First-principles data

| Crystal | Symmetry | Case | Method | Calculated direct band gap [eV] | lab value |
|---|---|---|---|---|---|
| Pb3S2Te | P-3m1, #164 | - | HSE06 | 1.009 | - |
| NaIrS2 | R-3m, #166 | - | HSE06 | 2.304 | - |
| ordered In0.5Ga0.5S | Pmn2_1, #31 | - | HSE12s | 2.660 | - |
| GaAl2P2Sb | I-4m2, #119 | 2 GPa | HSE12 | 1.973 | - |
| SrCa2Sb2 | P-3m1, #164 | with the lattice vectors of SrCa2As2 | N12-SX | 2.221 | - |
| ordered In0.5Al0.5Sb | P3m1, #156 | (0001)-plane biaxial strain: -0.75% | r²SCAN+rVV10 | 0.904 | - |
| ordered Zn0.5Hg0.5TiO3 | R3, #146 | under uniaxial strain of -1.2% in the [0001] direction | HSEsol | 4.024 | - |
| ordered LaBr2I0.5Cl0.5 | Amm2, #38 | +3.6% shear, axes [010] and [100] | M05 | 4.346 | - |
| Ba3Sc4O9 | R-3, #148 | - | DD-r²SCANH | 6.270 | - |
| BeZn3Te4 | I-42m, #121 | (001)-plane biaxial strain: -2% | r²SCAN+D3(BJ) | 2.373 | - |
| CuBiW2O8 | P1, #1 | - | DD-r²SCANH | 2.539 | smallest direct gap 1.95 eV (powder, optical absorption) |
| Ba4MgS5 | R-3m | on the lattice of Ba4MgSe5 | r²SCAN | 2.830 | - |